MnPdCu6 [No. 225] (double counting: fixed, bands: r2scan, kelvin: 600) was studied in r2SCAN+DMFT at 600 K with a fixed double counting, paramagnetic, with an assumed rate for phonons (remark: sensitive to the assumed scattering), where its Seebeck coefficient S at T = 600 K from dynamical mean-field theory equals 45 uV/K.
NbVO5 [No. 14] was studied in r2SCAN+U, where its static relative permittivity equals 57.5.
Within r2SCAN, ZrTi2B4C [No. 166] is found to have a modulus of rigidity (G) of 234 GPa and an E-modulus of 535 GPa.
Within r2SCAN, Y4Rh7As6 [No. 229] is found to have a density ρ of 8.67 g cm⁻³, an energy relative to competing phases of 8 meV per atom, an E_coh of 5.32 eV per atom and a total DOS at the Fermi energy of 0.40 per eV per atom.
Within PBEsol, Sc4Nb5C4N5 [P-3m1] is found to have a total magnetic moment per atom of 0.00 μB per atom.
ordered Hf0.5Ti0.5O2 [No. 2] was studied in Boltzmann equation in r2SCAN, where its proportion of κL due to wave-like phonon tunnelling at 300 K (Boltzmann equation, r2SCAN) equals 7.87 %, its κL,max/κL,min at 300 K (r2SCAN, BTE) equals 1.58, its κ_lat along the lowest-conductivity axis (T = 300 K, BTE, r²SCAN) equals 3.95 W/mK, its mean phonon Γ/ω at 300 K (r2SCAN BTE) equals 2.32 % and its r²SCAN-calculated mean κph at 300 K equals 5.4 W/mK.
Within r2SCAN, the (100) facet of NiNbVO6 [No. 12] is found to have a VBM depth below vacuum of 7.79 eV.
Within r2SCAN, quasi-harmonic to first order, K2NaFeF6 [No. 225] is found to have a r²SCAN orientation-averaged coefficient of linear thermal expansion at 300 K of 27.6 ppm/K, a mode-averaged Grüneisen parameter at 300 K calculated with the r²SCAN functional of 1.56 and an αV BT (300 K, r²SCAN) of 3.97 MPa/K.
ZnBe3Se4 [No. 31] was studied in DD-r2SCANH with spin-orbit coupling, where its calculated bandgap equals 4.25 eV.
AgHg2InS4 [No. 121] was studied in r2SCAN+rVV10, where its total magnetic moment per atom equals 0.00 μB per atom.
dilithium metasilicate [No. 36] was studied in HSE06, where its calculated minimum vertical gap between the valence and conduction bands equals 7.50 eV.
GeMoO4 [No. 12] was studied in HSE06, where its calculated minimum vertical gap between the valence and conduction bands equals 1.71 eV.
Within r2SCAN+rVV10, the (11-1) facet of ordered Zr0.5Ti0.5O2 [No. 7] is found to have a specific surface energy of 1.51 J/m².
SrCo2Ga3Al6 [No. 191] was studied in phonons alone in r2SCAN, at 300 K, where its r2SCAN electron mean free path at 300 K equals 24.0 nm.
Within r2SCAN, ThOs2 [No. 194] is found to have a volume per atom of 19.0 A^3/atom. Measurements on ThOs2 (Fd-3m) find a volume of 19.13 Å³/atom (diffraction).
Cu4Si2SeS5 [Cm] was studied in Meep, on r2SCAN with the gap of HSE06, where its extinction ratio of the wire grid at 248 nm equals 55.4 dB and its 248 nm transmittance as a wire-grid polarizer equals 40 %.
LiAgIn2Te4 [No. 82] was studied in r2SCAN, where its K0 equals 32 GPa.
Re5Os8Cu [No. 187] was studied in r2SCAN, where its total magnetic moment per atom equals 0.00 μB per atom.
Mg2VP3N8 [No. 146] was studied in r2SCAN, where its αV/3 at 300 K (r2SCAN, full QHA) equals 2.0 ppm/K, its degree of cancellation of the positive thermal expansivity contribution by negative-γ phonon modes at T = 300 K (r2SCAN meta-GGA) equals 23 % and its relaxation strength for thermoelastic damping (TED) at 300 K from r2SCAN equals 0.86 parts per thousand.
Within r2SCAN+U, CaV2O5 [No. 59] (temperature: 300) (remark: without scattering by spins) is found to have a largest principal value of the r2SCAN+U BTE lattice thermal conductivity tensor at 300 K of 8.17 W/mK, a directionally averaged isotopically pure lattice thermal conductivity κ_lat at 300 K from the Boltzmann transport equation with r²SCAN+U of 6.36 W/mK, a r2SCAN+U phonon thermal conductivity in the a direction at 300 K from Boltzmann transport theory of 6.54 W/mK, a lattice thermal conductivity along the b axis at 300 K (BTE, r2SCAN+U) of 8.17 W/mK and a r²SCAN+U Boltzmann transport lattice thermal conductivity κ_lat along [001] at 300 K of 4.27 W/mK.
Mn3P [I4mm] was studied in r2SCAN, where its largest local moment equals 3.37 μB, its magnetic polarization J equals 0.00 T, its magnitude of the spin polarization at the Fermi level equals 0.00 % and its E(lowest non-FM order) − E(FM) equals -48 meV per magnetic atom.
CoGa2 [No. 123] was studied in r2SCAN (remark: the magnetic order is undecided), where its total magnetic moment per atom equals 0.05 μB per atom.
Within G0W0 with spin-orbit coupling, SiAs2O7 [No. 176] is found to have a calculated bandgap of 6.98 eV.
ScVC2 [No. 187] was studied in r2SCAN, where its formation energy from the elements equals -0.63 eV per atom.